[MACE-MPA-0 (machine-learned potential)] zinc-blende ZnO (remark: without LO-TO splitting): highest zone-center phonon = 355 cm⁻¹; vs observed: ZnO (P63mc): highest zone-centre phonon = 551.7 cm⁻¹ (single crystal, 10 K, inelastic neutron scattering)